r2SCAN+D3(BJ) predicts that SiS2-type BeCl2 (-1% biaxial strain in the (100) plane) has a volume of 22 Å³ per atom. In the lab, unstrained BeCl2 (Ibam) shows a volume of 22.58 Å³/atom (diffraction). GGA-PBE gives CdPt2YP [P4/nmm, #129] a near-Fermi-level density of states (DOS, window half-width ≈ 0.2 eV) of 0.476 states/eV per atom.